{"formula": "Ca₃MoRe₄O₂₀", "sg": "Cc", "xc": "a learned potential, on a structure that the potential relaxed and DFT didn't", "volume after relaxation with a machine-learning interatomic potential instead of DFT [Å³ per atom]": 14.43, "E_f (MLIP energy and geometry, not DFT-relaxed) [eV atom⁻¹]": -2.159, "ΔE_MLIP vs. competing phases (MLIP-relaxed, not DFT-relaxed) [meV atom⁻¹]": 27}
{"formula": "TiNb₃Al₈", "sg": "P4/mmm", "case": "H at an interstitial site", "xc": "r2SCAN", "single-atom hydrogen binding energy in the host [eV]": -0.01, "lattice volume expansion due to a single hydrogen interstitial [Å³]": 1.2}
{"formula": "SiN", "sg": "P-3m1", "experiment": "SiN (phase not stated): density 3.17 g/cm³ (silicocyanogen, (Si2N2)x)", "xc": "HSE06", "calculated Eg (direct) [eV]": 4.10, "volumetric mass density [g/cc]": 2.45, "signed distance to the hull of all other phases (positive above) [meV atom⁻¹]": 306}
{"formula": "AuGe₆P₆", "sg": "C2/m", "xc": "r2SCAN", "magnetic moment per atom [μ_B/atom]": 0.00}
{"formula": "Ag3AsS3", "sg": "P213", "experiment": "Ag3AsS3 (R3c): smallest direct gap 2.17 eV (optical absorption)", "xc": "r2SCAN", "calculated Eg (direct) [eV]": 1.78}
{"formula": "C54 TiGe₂ (111)", "xc": "r2SCAN", "γ_surf [J m⁻²]": 1.26}
{"formula": "LaRuAl", "sg": "Pnma", "xc": "r2SCAN", "magnetic moment per atom [μ_B/atom]": 0.00}
{"formula": "CdS", "sg": "C2/m", "experiment": "CdS (P63mc): bulk modulus 62 GPa", "xc": "r2SCAN+rVV10", "bulk modulus B0 [GPa]": 32}
{"formula": "orthorhombic Fe₃B (021)", "sg": "Pnma", "xc": "r2SCAN", "γ_surf [J m⁻²]": 2.74}
{"formula": "Mn4SiBi2", "sg": "I4/mcm", "xc": "r2SCAN, with faces that a learned potential relaxed and DFT didn't", "formation energy of a 5 nm nanoparticle from MLIP-relaxed slabs (no DFT relaxation) [eV atom⁻¹]": 0.086}
{"formula": "BeCdPo₂", "sg": "I-42d", "xc": "r2SCAN+rVV10", "bulk modulus B0 [GPa]": 44}
{"formula": "Sc₄TiTaC₅", "sg": "C2", "xc": "r2SCAN", "volumetric mass density [g/cc]": 5.33, "signed distance to the hull of all other phases (positive above) [meV atom⁻¹]": 20, "atomisation energy per atom [eV atom⁻¹]": 6.82, "DOS at EF [per eV per atom]": 0.05}